Calculated properties

| Compound | Symmetry | System | Functional | Mean atomic volume [Å^3/atom] | experiment |
|---|---|---|---|---|---|
| AgHgSr₂ | Amm2, orthorhombic | - | PBEsol | 31.2 | - |
| La4CdNiO4 | Cmmm | - | r2SCAN+rVV10 | 21.4 | - |
| HfSiTi | P4/nmm, tetragonal | uniaxial strain ε = +0.8% along [110] | LDA | 16.4 | - |
| Sr3PbSe4 | P4/mmm | +0.5% biaxial strain in the (001) plane | PBEsol | 29.7 | - |
| Al₂AsIn₂P₃ | R3m, rhombohedral | - | PBEsol | 23.4 | - |
| Al2PBi | I-42d | - | r2SCAN | 25.5 | - |
| AuInSb₂ | Cmmm, orthorhombic | - | PBEsol | 25.6 | - |
| CaO₆S₂ | R3, rhombohedral | - | optB88-vdW | 15.7 | - |
| Hf₂SSe₅Sn | P3m1, trigonal | uniaxial strain ε = +2.4% along [112̄0] | r2SCAN+D3(BJ) | 25.5 | - |
| Cs₄CuO₂RbSe | P4/mmm, tetragonal | - | mBEEF | 36.5 | - |
| KP₂Rh₂ | I4/mmm, tetragonal | - | HSE06 | 20.0 | volume = 19.59 Å³/atom (diffraction) |
| CaIrAl4Si2 | P4/mmm | - | PET-OMAD-S (machine-learned potential) | 17.8 | - |
| Bi₂NbO₁₀Ta | Amm2, orthorhombic | - | HSE06 | 18.0 | - |
| Al₅As₃InP₃ | P3m1, trigonal | biaxial ε_∥ = -3%, (0001) plane | PBEsol | 21.4 | - |
| Sc4SnN2S | P-6m2 | - | PBEsol | 15.2 | - |
| Al2Se5 | I4/m | +0.5% biaxial strain in the (001) plane | PBEsol+D3(BJ)-ATM | 22.4 | - |
| ordered Sr₀.₅Ba₀.₅Al | Amm2, orthorhombic | - | HSE06 | 36.6 | - |
| AlBa₂O₆Ta | Fm3̄m, cubic | pressure: 8 GPa | r2SCAN+D3(BJ)-ATM | 12.1 | - |
| MoN | P6₃/mmc, hexagonal | uniaxial strain ε = +0.75% along [0001] | r2SCAN | 10.0 | unstrained MoN (P63mc): volume = 10.01 Å³/atom (diffraction) |
| FeSi | Pm3̄m, cubic | - | LDA | 10.0 | - |
| MgTe₄Y₂ | R3̄m, rhombohedral | - | r2SCAN+rVV10+SOC | 32.1 | - |
| AsLa₂Te | R3m, rhombohedral | - | r2SCAN+SOC | 32.2 | - |
| Li7TaO6 | R3 | - | PBEsol | 9.2 | - |
| Be₂LiNaSb₂ | C2/m, monoclinic | - | PBEsol | 19.4 | - |